Simulation summary

Sc3Ni6Bi2Sb3 (space group Pmmn, #59) / PBE / volume: 18 Å³ per atom
RuCoNi2Si8 (space group Cm, #8), ε_[100] = +2%, uniaxial / PBEsol / volume: 13 Å³ per atom
FeCoAl2As2 (space group R-3m, #166), +2% biaxial strain parallel to (11-20) / PBE / density of states within about 0.2 eV of the Fermi level: 0.715 states/eV per atom / spin polarisation near the Fermi level: -39.80 % / largest spin moment on one atom: 0.543 μB / energy relative to the unstrained cell: 7.089 meV/atom / mean in-plane stress, positive in tension: 3.517 GPa
3R-CuGaO2 / PBEsol / volume: 11 Å³ per atom; vs measured: volume 11.32 Å³/atom (diffraction)
zinc-blende InN, ε_[110] = +1.5%, uniaxial / PBE / energy relative to the unstrained cell: 1.548 meV/atom / uniaxial stress, positive in tension: 2.026 GPa
Ba2BiTaO6 (space group Pmm2, #25), +1.5% biaxial strain parallel to (100) / HSE06@PBE / theoretical band gap: 3.1 eV; vs measured: Ba2BiTaO6 (R-3): band gap 3.2 eV (film, 40 nm, optical absorption)
MgZnF4 (space group I41/amd), at 5 GPa / GLLB-SC / theoretical smallest direct gap: 8.216 eV
CoAuInBi (space group Pmn21, #31), applied [001]–[010] shear of +3% / r2SCAN / mean distance to the nearest neighbour: 2.651 Å / shortest distance from Au to its first shell of neighbours: 2.726 Å / longest distance from Au to its first shell of neighbours: 3.507 Å
Mn3Sn (space group P63/mmc, #194), FM spin arrangement / LDA+SOC / density of states within about 0.2 eV of the Fermi level: 1.476 states/eV per atom / largest spin moment on one atom: 1.431 μB; vs measured: Mn3Sn (P63/mmc): ordered moment 3 μB (for Mn, by neutron diffraction)
Co (space group Fm-3m) / PBE / density of states within about 0.2 eV of the Fermi level: 1.125 states/eV per atom / mean Fermi velocity: 3.800 10⁵ m/s / spin polarisation near the Fermi level: -73.51 % / largest spin moment on one atom: 1.670 μB; vs measured: Co (cubic close-packed (fcc), nanocrystalline, Fm-3m): ordered moment 1.8 μB (film, 21.6 nm, for Co, 300 K, SQUID magnetometry)
HfZrGeSiO8 (space group P-1, #2) / PET-MAD-S 1.6 (machine-learned potential) / bulk modulus: 243 GPa
PbCd3Se2Te2 (space group Pm, #6), -1.6% biaxial strain parallel to (010) / SevenNet-l3i5 (machine-learned potential) / energy relative to the unstrained cell: 2.543 meV/atom / mean in-plane stress, positive in tension: -0.704 GPa
HfZrCN (space group P3m1, #156) / PW91 / density of states within about 0.2 eV of the Fermi level: 0.315 states/eV per atom / mean Fermi velocity: 5.107 10⁵ m/s
YB6 (space group Pm-3m), on the lattice of LaB6 / PET-MAD-S 1.6 (machine-learned potential) / lowest optical phonon at the zone centre (negative if imaginary): -73.92 cm⁻¹
LiBi (space group P4/mmm) / PBEsol / elastic constant C13: 23.92 GPa / elastic constant C33: 45.41 GPa / elastic constant C44: 9.52 GPa / Poisson's ratio (Hill average): 0.334 / longitudinal speed of sound in a polycrystal: 2.763 km/s / transverse speed of sound in a polycrystal: 1.381 km/s
Hf2Se3S, 2D sheet, +0.8% uniaxial strain along the shortest lattice vector / PBE / electron affinity: 5.0 eV